{"formula": "FeTm₃P₃", "sg": "C2/m", "xc": "DFT-PBE", "unit-cell parameter a [Å]": 10.49, "unit-cell parameter b [Å]": 3.825, "lattice constant c [Å]": 13.80, "∠(a, c) of the conventional cell [°]": 112.0}
{"formula": "Mn₂CdCa₂O₇", "sg": "Cmcm", "xc": "PBE+U", "unit-cell parameter a [Å]": 19.19, "unit-cell parameter b [Å]": 5.423, "lattice constant c [Å]": 5.356}
{"formula": "RuHfSr₂O₆", "sg": "P4/mmm", "case": "pressurized to 2.5 GPa", "xc": "DFT-PBE", "unit-cell parameter a [Å]": 4.023, "lattice constant c [Å]": 8.093, "crystal density [g/cm3]": 6.984, "mean nearest-neighbour (NN) spacing [Å]": 2.164, "minimum distance from Sr to its nearest neighbors [Å]": 2.809, "maximum first-shell bond length around strontium [Å]": 2.898}
{"formula": "LiSbO₂", "sg": "P4mm", "case": "+1.6% [110] uniaxial strain", "xc": "rev-vdW-DF2", "unit-cell parameter a [Å]": 3.829, "crystal density [g/cm3]": 4.584, "mean nearest-neighbour (NN) spacing [Å]": 2.007, "minimum distance from Sb to its nearest neighbors [Å]": 2.117, "maximum first-shell bond length around antimony [Å]": 2.117, "average strain perpendicular to the loading direction [%]": -0.981}
{"formula": "Ni₃PdSi₂", "sg": "P3̄m1", "xc": "DFT-PBE", "unit-cell parameter a [Å]": 3.951, "lattice constant c [Å]": 5.299, "crystal density [g/cm3]": 7.851, "mean nearest-neighbour (NN) spacing [Å]": 2.392, "minimum distance from Si to its nearest neighbors [Å]": 2.281, "maximum first-shell bond length around silicon [Å]": 2.874}
{"formula": "cesium manganese iodide", "sg": "P6₃/mmc", "xc": "DFT-PBE", "unit-cell parameter a [Å]": 8.370, "lattice constant c [Å]": 6.965, "crystal density [g/cm3]": 4.468, "mean nearest-neighbour (NN) spacing [Å]": 3.163, "minimum distance from Cs to its nearest neighbors [Å]": 4.186, "maximum first-shell bond length around cesium [Å]": 4.289, "experiment": "a = 8.19, c = 6.958 Å (diffraction)"}
{"formula": "cadmium chloride", "case": "two-dimensional structure", "xc": "DFT-PBEsol", "unit-cell parameter a [Å]": 3.805, "mean nearest-neighbour (NN) spacing [Å]": 2.623, "thickness d from the bottommost to the topmost atom [Å]": 2.868, "minimum distance from Cl to its nearest neighbors [Å]": 2.623, "maximum first-shell bond length around chlorine [Å]": 2.623}
{"formula": "K2NiF4-type distrontium ruthenate", "xc": "DFT-PBEsol", "unit-cell parameter a [Å]": 3.831, "lattice constant c [Å]": 12.69, "crystal density [g/cm3]": 6.068, "mean nearest-neighbour (NN) spacing [Å]": 2.099, "minimum distance from Sr to its nearest neighbors [Å]": 2.408, "maximum first-shell bond length around strontium [Å]": 2.716, "experiment": "a = 3.87, c = 12.74 Å (K2NiF4 type), density 5.911 g/cm³ (K2NiF4 type)"}
{"formula": "zinc silicon nitride", "sg": "P3m1", "xc": "DFT-PBEsol", "unit-cell parameter a [Å]": 3.047, "lattice constant c [Å]": 5.205, "crystal density [g/cm3]": 4.821, "mean nearest-neighbour (NN) spacing [Å]": 1.783}
{"formula": "ferroelectric LiTaO3", "sg": "R3c", "xc": "DFT-r2SCAN", "unit-cell parameter a [Å]": 5.137, "lattice constant c [Å]": 13.80, "crystal density [g/cm3]": 7.453, "mean nearest-neighbour (NN) spacing [Å]": 1.936, "experiment": "a = 5.143, c = 13.756 Å (single crystal), density 7.46 g/cm³ (trigonal (3m), single crystal)"}
{"formula": "AgNaS", "sg": "Pnma", "xc": "DFT-PBE", "unit-cell parameter a [Å]": 7.712, "unit-cell parameter b [Å]": 4.404, "lattice constant c [Å]": 8.589, "crystal density [g/cm3]": 3.710, "mean nearest-neighbour (NN) spacing [Å]": 2.581, "minimum distance from Na to its nearest neighbors [Å]": 2.782}
{"formula": "AlInO₃", "sg": "R32", "case": "biaxial ε_∥ = +1%, (0001) plane", "xc": "DFT-PBEsol", "unit-cell parameter a [Å]": 5.240, "lattice constant c [Å]": 13.48, "crystal density [g/cm3]": 5.898, "mean nearest-neighbour (NN) spacing [Å]": 1.980, "minimum distance from In to its nearest neighbors [Å]": 2.088, "maximum first-shell bond length around indium [Å]": 2.296}
{"formula": "Zr₂SrBaO₆", "sg": "Amm2", "case": "+1% [001] uniaxial strain", "xc": "DFT-PBEsol", "unit-cell parameter a [Å]": 8.295, "unit-cell parameter b [Å]": 5.856, "lattice constant c [Å]": 5.953, "crystal density [g/cm3]": 5.781, "mean nearest-neighbour (NN) spacing [Å]": 2.204, "minimum distance from Sr to its nearest neighbors [Å]": 2.657}
{"formula": "CdPbSSe", "sg": "P6₃mc", "xc": "DFT-PBE", "unit-cell parameter a [Å]": 4.184, "lattice constant c [Å]": 15.66, "crystal density [g/cm3]": 6.024, "mean nearest-neighbour (NN) spacing [Å]": 2.694, "minimum distance from Cd to its nearest neighbors [Å]": 2.585, "maximum first-shell bond length around cadmium [Å]": 2.725}
{"formula": "BiMn₂CuSe₄", "sg": "Cm", "xc": "DFT-PBEsol", "unit-cell parameter a [Å]": 13.99, "unit-cell parameter b [Å]": 4.119, "lattice constant c [Å]": 6.655, "crystal density [g/cm3]": 6.061, "mean nearest-neighbour (NN) spacing [Å]": 2.457, "∠(a, c) of the conventional cell [°]": 93.77}
{"formula": "In₈Ag₃Ni", "sg": "C2", "case": "-1% [001] uniaxial strain", "xc": "DFT-PBEsol", "unit-cell parameter a [Å]": 8.749, "unit-cell parameter b [Å]": 6.775, "lattice constant c [Å]": 8.584, "crystal density [g/cm3]": 8.683, "mean nearest-neighbour (NN) spacing [Å]": 2.778, "minimum distance from In to its nearest neighbors [Å]": 2.720}